First-principles data

triclinic Hf14ZrMoO32 in No. 1, (101) face by r2SCAN meta-GGA → surface formation energy 1.55 J/m2
monoclinic MgIrO4 in No. 13, (010) face by r2SCAN meta-GGA → H2 adsorption energy ΔE_ads in the molecular state from r2SCAN -0.14 eV
trigonal Ge2Te3 in No. 162 by r2SCAN meta-GGA → shear modulus 11 GPa, E-modulus 27 GPa
KNd2NbO6 in P21/c by r2SCAN meta-GGA → mean atomic volume 15.5 Å³/atom
Sm3Cu6Sn5 in Immm by r2SCAN meta-GGA → ρ 8.57 g cm⁻³, ΔE vs. competing phases 16 meV/atom, DOS(EF) 0.27 per eV per atom
monoclinic LuMoO4 in No. 15 by r²SCAN+U → largest atom-resolved magnetic moment 0.49 μ_B, volume magnetization μ0M 0.00 T, energy gain of the FM state over the most stable alternative spin configuration -3 meV per magnetic atom
Mg2TeSe in R3m, neutral Mg vacancy, Mg-rich by r²SCAN+rVV10 → energy of formation 4.19 eV
cubic FeGe, (100) face by r2SCAN meta-GGA → work function Φ 4.57 eV
orthorhombic Ba2PrGaS5 in No. 46, (010) face by r2SCAN meta-GGA (remark: 4f levels left out) → ionization potential (IP) 4.81 eV
TiMoRe2 in Fm-3m, (110) surface by r²SCAN+rVV10 → work function Φ 4.85 eV
monoclinic CsK(ClO4)2 in No. 11, (001) face by r2SCAN meta-GGA → surface formation energy 0.10 J/m2
PbTb2Se4 in P2/m by r²SCAN+rVV10 → mean atomic volume 29.6 Å³/atom
tetragonal Cd4OF6 in No. 137 by r2SCAN meta-GGA → ρ 6.31 g cm⁻³, ΔE vs. competing phases -4 meV/atom, E_coh 3.40 eV atom⁻¹
monoclinic Ag2Al2SeS3 in No. 5, (001) face by HSE06, as a correction to r²SCAN+rVV10 (remark: from the mean of two faces 0.4 eV apart) → IP (HSE06) 6.63 eV, electron affinity χ of the lowest-energy surface calculated with HSE06 3.68 eV
orthorhombic TaCo2B3 in No. 62 by r2SCAN meta-GGA → K0 291 GPa
rhombohedral Sc2Zr5O13 in No. 146, (02-21) face by r2SCAN meta-GGA → surface formation energy 1.38 J/m2
tetragonal CaMgSb in No. 129 by DFT (PBEsol) → K0 42 GPa
Y4TeS2 in R-3m by r²SCAN+rVV10 → energy barrier for interlayer sliding 10.68 meV Å⁻², interlayer sliding barrier (at the harder gap if there are two) 10.68 meV Å⁻²
orthorhombic HfSn2O6 in No. 60, neutral oxygen vacancy (V_O) by r2SCAN meta-GGA → change in total cell magnetization due to one vacancy 0.00 μ_B
orthorhombic Mg15Hf48MnN16 in No. 42 by r2SCAN meta-GGA → ρ 10.82 g cm⁻³, ΔE vs. competing phases 97 meV/atom, E_coh 5.88 eV atom⁻¹, DOS(EF) 0.52 per eV per atom
orthorhombic NaZn2F5 in No. 63 by r²SCAN+rVV10 → K0 72 GPa
hexagonal HfVB4 in No. 191, isolated In solute atom by r2SCAN meta-GGA → E_sol(In) 2.74 eV, In dissolution enthalpy under solute-saturated conditions 2.74 eV, volume change per In solute atom 2.6 Å³
CaAu2P4 in Fddd by r2SCAN meta-GGA → mean atomic volume 21.6 Å³/atom
Heusler LuCu2In in Fm-3m by DFT (PBEsol) → mean atomic volume 16.8 Å³/atom [lab value: volume 17.24 Å³/atom (diffraction)]